## La2YAl3O9 [P-3m1]
r2SCAN results
unit-cell parameter a: 5.310 Å
c-axis lattice parameter: 6.496 Å
calculated density: 6.193 g cm⁻³
avg. NN distance r_NN: 2.026 Å
minimum first-shell distance around O: 1.874 Å
distance from O to its farthest first-shell neighbor: 1.880 Å

## Se6 Te2 Ti1 W3 [No. 25]
PBE+D3(BJ) results
V/N: 21.3 Å^3/atom

## Ba2 C6 Cd1 Ni1 [No. 225]
PBEsol results
V/N: 15.2 Å^3/atom

## C1 N1 Nb1 Ti1 [No. 123]
PET-MAD-S 1.6 (machine-learned potential) results
elastic stiffness c44: 126.3 GPa

## Co1 Fe3 Ni5 Pt3 [No. 25]
r2SCAN results
remark: doubtful: it includes the strain energy of another functional's geometry
ΔE_f: -0.23 eV atom⁻¹

## W2MoReSe8 [P3m1]
PBE+D3(BJ) results
theoretical band gap: 0.00 eV

## NaCl-type LaBi
PET-OMAD-S (machine-learned potential) results
remark: without LO-TO splitting
highest phonon wavenumber at q = 0 (without LO–TO splitting): 94 cm⁻¹

## In1 N2 Sc1 [No. 115], under biaxial strain of +1% in the (001) plane, other dimensions fixed
GW (G₀W₀@PBE) results
theoretical band gap: 2.02 eV

## hexagonal-diamond Ge [No. 194], +2.4% shear, axes [112̄0] and [0001]
PBE results
remark: without LO-TO splitting
highest phonon wavenumber at q = 0 (without LO–TO splitting): 283 cm⁻¹
experiment: unstrained Ge (4-layer polytype, P63/mmc): highest zone-centre phonon = 299 cm⁻¹ (powder, Raman)

## Cr1 Nb1 O6 Pb1 Sr1 [No. 216], (001) in-plane biaxial strain of -0.75%
PBE results
calculated density: 7.111 g cm⁻³
avg. NN distance r_NN: 2.141 Å
minimum first-shell distance around Pb: 2.795 Å
distance from Pb to its farthest first-shell neighbor: 2.813 Å
out-of-plane strain ε_⊥ for the (001) orientation: 0.528 %

## Ag2 Cd1 O7 V2 [No. 113]
PBE+U results
magnetization M: 0.00 μ_B/atom

## Mg3 O4 Zn1 [No. 123]
revPBE+U+D3(BJ)-ATM results
theoretical smallest direct gap: 3.621 eV

## Al3 As2 P1 [No. 44]
revPBE+D3(BJ) results
V/N: 21.4 Å^3/atom

## C4 Ge4 Si7 Sn1 [No. 156], pressurized to 10 GPa
SevenNet-0 (machine-learned potential) results
remark: doubtful: it relaxed to a cell whose proportions differ from the given one's by over 8%
V/N: 13.8 Å^3/atom

## Cu1 Ga1 O2 [No. 36], (010) in-plane biaxial strain of +4.5%
LDA+U results
DOS near E_F (about ±0.2 eV): 0.300 states/eV per atom

## Ag1 Ga1 O2 [No. 123]
r2SCAN+D3(BJ) results
unit-cell parameter a: 3.750 Å
c-axis lattice parameter: 3.579 Å
calculated density: 6.916 g cm⁻³
avg. NN distance r_NN: 2.054 Å

## As1 Au1 S1 Se1 [No. 38], pressurized to 1 GPa
PBE results
theoretical band gap: 0.00 eV

## MnP-type PdGe
PBE results
V/N: 16.5 Å^3/atom
experiment: volume = 15.75 Å³/atom (diffraction)

## Al3 Ga1 Mg2 O8 [No. 8], +1.5% strain along [010], no Poisson relaxation
PBEsol results
electron effective mass: 0.32 m₀

## As1 Bi3 Ga4 [No. 38]
PBE results
ΔE_f: -0.04 eV atom⁻¹

## Ni1 O4 Y2 [No. 139]
PBEsol results
DOS near E_F (about ±0.2 eV): 0.230 states/eV per atom
spin polarization near E_F: -58.33 %
max. atomic spin moment m_s: 0.423 Bohr magnetons

## Hf1 N2 Ta1 [No. 129]
PBEsol results
remark: doubtful: it includes the strain energy of another functional's geometry
ΔE_f: -1.51 eV atom⁻¹

## InBGaAl2P5 [R3m]
PET-OMAD-S (machine-learned potential) results
ΔE_f: -0.24 eV atom⁻¹

## beta-Ga2O3 [C2/m]
PBEsol results
ε_s: 11.8
experiment: static permittivity = 10 (approximate)

## P2 Te1 [No. 129]
rev-vdW-DF2 results
V/N: 21.8 Å^3/atom

## Ge3 Se3 Sn1 Te1 [No. 6]
LDA results
V/N: 24.0 Å^3/atom

## In1 S1 [No. 225]
PBE+D3 results
ΔE_f: -0.50 eV atom⁻¹
experiment: In1 S1 (Pnnm): formation enthalpy = -138.1 kJ/mol (298.15 K)

## Hf1 Mo2 N6 W3 [No. 164], pressurized to 4 GPa
PBEsol results
V/N: 10.0 Å^3/atom

## Al1 V1 [No. 123]
PBE results
theoretical band gap: 0.00 eV

## TiNiAl [P3m1]
PBE results
remark: doubtful: differences from other cells or methods may come from unequal k-meshes, smearings or other settings
elastic stiffness c11: 166.1 GPa
elastic stiffness c12: 78.63 GPa
elastic stiffness c13: 93.45 GPa
elastic stiffness c33: 248.0 GPa
elastic stiffness c44: 31.07 GPa

## Pt5 Rh3 [No. 139], (001) in-plane biaxial strain of +1%
PBEsol results
DOS near E_F (about ±0.2 eV): 1.762 states/eV per atom
E_strain: 3.128 meV per atom
avg. in-plane stress (+ = tension): 3.401 GPa

## Cd1 Hg1 S2 [No. 186]
LDA results
ΔE_f: -0.49 eV atom⁻¹